Sc3AlN4 in C2/m, -0.8% biaxial strain in the (001) plane by PET-OMat-S (machine-learned potential) -> lowest zone-center optical phonon frequency (negative if imaginary) 169.9 cm-1
SnFCl in P4/nmm, #129 by SevenNet-l3i5 (machine-learned potential) -> V/N 20.5 A^3/atom [observed: SnFCl (Pnma): volume 22.59 Å³/atom (diffraction)]
ScSbSeTe2, freestanding sheet by vdW-DF-cx (remark: doubtful) -> ionization potential (IP) 5.91 eV
ruthenia in I41/amd, #141 by DFT-PBEsol -> DOS near EF (about ±0.2 eV) 0.663 states/eV per atom, total-energy difference E − E_Pa-3 164.6 meV atom⁻¹
YGa3N4 in Pm, #6 by DFT-PBE (remark: without LO-TO splitting) -> highest-frequency Γ mode without LO–TO splitting 684 cm-1
Bi2Te3, sheet by PBE+D3 -> ionization potential (IP) 5.38 eV
FePd3Pb2Sb2 in Cmc21, #36 by DFT-PBE -> largest atomic spin magnetic moment 2.660 Bohr magnetons
γ-trigermanium tetranitride by DFT-PBEsol -> V/N 10.0 A^3/atom
Y4GaAlAs6 in P3m1 by DFT-r2SCAN -> directional harmonic mean hole mass ⟨1/mh*⟩⁻¹ 0.256 m_0
KLaRu2Se6 in P4/mmm, #123 by MACE-MPA-0 (machine-learned potential) -> bulk elastic modulus 66 GPa
Ba2SnTiO6 in Pmm2, #25, keeping the Sr2SnTiO6 lattice by HSEsol -> computed energy band gap 3.77 eV
RbCaInP2 in P-4m2, #115, +2.4% biaxial strain parallel to (001) by DFT-PBEsol -> lowest zone-center optical phonon frequency (negative if imaginary) 43.63 cm-1
Ca2MnOsO6 in I4/m by PBE+U -> V/N 12.2 A^3/atom
ordered AlTe0.5Se0.25S0.25 in P3m1, #156 by HSE06@PBE -> computed energy band gap 1.50 eV
cubic perovskite barium ruthenium trioxide in Pm-3m, #221, at 2 GPa by DFT-PBEsol -> length of lattice vector a 3.957 Å, crystallographic density Dx 7.676 g/cm³, average nearest-neighbor distance ⟨dNN⟩ 2.142 Å, minimum first-shell distance around Ru 1.979 Å, first-shell Ru bond distance (max.) 1.979 Å, volume strain εV -1.058 % [observed: BaRuO3 (Pm-3m) at ambient pressure: a = 4.006 Å (powder X-ray diffraction)]
FeNbAs2Cl2 in P-6m2, #187 by r2SCAN+rVV10 -> computed energy band gap 0.00 eV
TaWRu2 in Pmmm, #47, at 10 GPa by DFT-PBEsol -> first-shell Ta bond distance (max.) 2.854 Å, volume strain εV -3.100 %
zinc tin nitride in P3m1, #156 by DFT (LDA) -> V/N 13.1 A^3/atom
B3N2P in Cm, #8 by GFN1-xTB (tight binding) (remark: doubtful) -> directional harmonic mean hole mass ⟨1/mh*⟩⁻¹ 0.671 m_0
Y2Sc4GaN7 in R3m, #160, keeping the Y2Sc4InN7 lattice by DFT-PBEsol -> computed energy band gap 0.23 eV
MnP-type nickel monosilicide in Pnma, #62 by DFT-PBE -> DOS near EF (about ±0.2 eV) 0.280 states/eV per atom
BiIn3Se2Te4 in Cm, #8 by r2SCAN+rVV10 (remark: doubtful) -> DOS near EF (about ±0.2 eV) 0.162 states/eV per atom
HfNbC2 in P4/mmm, #123 by DFT-PBEsol -> crystallographic density Dx 10.57 g/cm³, average nearest-neighbor distance ⟨dNN⟩ 2.260 Å, length of lattice vector a 3.204 Å, c-axis lattice parameter 4.520 Å, Nb-site bond length averaged over the 6 nearest neighbours 2.264 Å
alpha-elemental tin by MS2 -> V/N 34.7 A^3/atom [observed: volume 34.19 Å³/atom (diffraction)]